Simulation summary

| Compound | Space group | Case | Theory | Remark | Highest zone-center phonon frequency [cm-1] | lab value |
|---|---|---|---|---|---|---|
| SnIn₂MgN₄ | #121 | - | r2SCAN meta-GGA | without LO-TO splitting | 628 | - |
| AuGaTe2 | I-42d | +3.6% uniaxial strain along [110] | MACE-MPA-0 (machine-learned potential) | without LO-TO splitting | 176 | - |
| Ta3MoGe2C2 | P3m1 | - | DFT (PBEsol) | without LO-TO splitting | 666 | - |
| AlAuCs₂H₆ | #8 | - | PET-OMat-S (machine-learned potential) | without LO-TO splitting | 2025 | - |
| germanium disulfide (GeS₂) | #14 | - | PET-OMAD-S+D3(BJ) (machine-learned potential) | without LO-TO splitting | 423 | - |
| BaCu2O2 | I41/amd | - | rigid-ion Morse (force field) | doubtful: it relaxed to a cell whose proportions differ from the given one's by over 8%; without LO-TO splitting | 670 | - |
| vacancy-ordered double perovskite rubidium hexachlorotitanate | #225 | - | DFT (PBEsol) | without LO-TO splitting | 328 | - |
| CuAu₃La₂ | #25 | - | DFT (PBEsol) | without LO-TO splitting | 189 | - |
| CuGa2AsS2 | I-4m2 | - | r2SCAN meta-GGA | without LO-TO splitting | 349 | - |
| L12 Pt3Ag | Pm-3m | - | HSEsol | without LO-TO splitting | 211 | - |
| Co₃VS₄ | #215 | - | DFT (PBEsol) | without LO-TO splitting | 474 | - |
| zinc aluminate spinel | - | uniaxial strain ε = -0.75% along [111] | DFT (PBEsol) | without LO-TO splitting | 755 | unstrained ZnAl2O4 (Fd-3m): highest zone-centre phonon 758 cm⁻¹ (single crystal, Raman) |